DFT results

Crystal	Space group	System	experiment	Theory	Remark	Calculated bandgap energy [eV]
CuTlO2	P63/mmc	-	-	DFT (LDA)	-	0.00
CsCl-type CsI	-	-	band gap = 6.4 eV	HSE06@PBE	-	4.58
Mn$_{6}$SnBi	P$\bar{6}$m2, hexagonal	-1% biaxial strain in the (11-20) plane	-	DFT (LDA)	-	0.00
MnFePtCo$_{5}$	Pmmm, orthorhombic	-3.6% uniaxial strain along [001], other dimensions held	-	BLYP	-	0.00
brucite MgH$_{2}$O$_{2}$	-	-	-	GW (G0W0@PBE)	-	7.43
purple plague (AuAl2)	Fm-3m	+1.5% uniaxial strain along [001], other dimensions held	unstrained AuAl2 (Fm-3m): band gap = 0 eV (a metal, no gap)	DFT-PBE	-	0.00
MgI2	-	sheet, -1.6% uniaxial strain in its plane, at right angles to a shortest lattice vector	-	HSE06@PBE	-	4.47
TiSi$_{2}$O$_{6}$	C222, orthorhombic	-	-	DFT-PBE	-	4.04
zinc-blende CuO	-	at 1 GPa	-	SCAN	-	0.00
Ge3Sc2Se3Te3	C2/m	-	-	DFT-PBE	-	0.27
Ti$_{3}$Se$_{2}$Te$_{4}$	P3m1, trigonal	+1.5% uniaxial strain along [11-20]	-	PBE+D3(BJ)	-	0.00
zinc-blende GeC	F$\bar{4}$3m, cubic	-	-	HSEsol	-	2.34
Ag2ClBr	P3m1	-	-	DFT (r2SCAN)	-	1.53
MgCd$_{3}$Zn$_{4}$O$_{8}$	Pm, monoclinic	+0.75% uniaxial strain along [001]	-	DFT-PBEsol	-	0.28
Sc$_{2}$SeTe$_{2}$	P$\bar{6}$m2, hexagonal	-	-	DFT-PBE	-	0.00
InGaScAlSe6	Cm	-	-	DFT (r2SCAN)	-	0.98
ordered Ge$_{0.5}$Sn$_{0.5}$Se$_{2}$	-	sheet, +0.8% biaxial strain in its plane	-	PBE0@PBE	-	1.56
rutile-type ZrO$_{2}$	-	-	ZrO2 (phase not stated): band gap = 5.8 eV	GW (G0W0@PBE)	-	5.05
YOCl	Cmme, orthorhombic	on the lattice of NdOCl	-	r2SCAN+rVV10	-	5.63
CuSnO$_{2}$	I4mm, tetragonal	-	-	LAK	-	0.00
MgGeN$_{2}$	P2$_{1}$/c, monoclinic	+2% biaxial strain in the (010) plane	MgGeN2 (Pna21): band gap = 4.28 eV (film, optical transmittance)	DFT-PBEsol	-	2.24
Ga$_{2}$AlAs$_{3}$	P3m1, trigonal	-1.5% biaxial strain in the (0001) plane	-	PBE0@PBE	-	2.36
In$_{5}$Ga$_{3}$Se$_{5}$S$_{3}$	Pm, monoclinic	+3% biaxial strain in the (001) plane, other dimensions held	-	PBE+D3	doubtful: the gap is so narrow that the bands may be crossed or inverted	0.08
Mg3CdO4	Pm-3m	at 6 GPa	-	HSE06@PBE	-	2.81